Calculated properties

Compound & Space group & Method & Result & measured \\
\hline
demicheleite-(Br) (bismuth sulfide bromide) & - & r2SCAN+rVV10 & volume per atom 27.3 Å^3/atom & volume = 26.00 Å³/atom (diffraction) \\
thallium cadmium fluoride & #140 & r2SCAN+rVV10 & formation enthalpy -2.28 eV atom⁻¹ & - \\